Ag₃Sn(0001) surface [P6₃/mmc], d_slab = 9.5 Å
functional: v2-sregTM
mean density of states in a window of roughly ±0.2 eV centred on EF: 0.266 states/eV per atom

Ba₂Sr₂Ca₃ [P1̄]
functional: PBEsol
Debye temperature from elastic constants: 141.1 K

CdI2-type TiTe₂, atomically thin sheet, 1 layer thick
functional: PBEsol
mean density of states in a window of roughly ±0.2 eV centred on EF: 0.479 states/eV per atom

In5AlPSb5 [P1]
functional: r2SCAN
calculated HOMO-LUMO energy gap ΔEHL: 0.130 eV

Ti₅Ge₃ [Fmmm], neutral germanium-site vacancy (9-fold site), 32-atom supercell, Ti-rich conditions
functional: MACE-MPA-0 (machine-learned potential)
ΔEf: 1.1 eV

ordered CuIn₀.₅Al₀.₅Te₂ [I4̄2m]
functional: PBEsol
Debye temperature from elastic constants: 219.2 K

LaVO4 [P4/nbm]
functional: r2SCAN+rVV10
cell volume per atom: 13 A^3/atom
expt.: LaVO4 (P21/c): volume = 13.91 Å³/atom (diffraction)

Zr2ScIr6Co3 [C2/m]
functional: PET-OMat-S (machine-learned potential)
Debye temperature from elastic constants: 377.9 K

GaTaO4 [C2/m], (110) surface, 10.8 Å film
functional: SCAN
remark: doubtful: it includes the strain energy of another functional's geometry
surface formation energy: 0.9 J/m²

Ga₂AlB₂As₅(112̄0) surface [R3m], d_slab = 3.7 Å
functional: PBEsol
remark: doubtful: this method may have relaxed the cell to another structure than the given one
electron affinity χ: 4.5 eV

HfNi₂Si₂(100) surface [I4/mmm], d_slab = 5.6 Å
functional: r2SCAN
surface formation energy: 2.4 J/m²

SrMg₂InSn(100) surface [I4mm], d_slab = 4.7 Å
functional: PBEsol
surface formation energy: 0.8 J/m²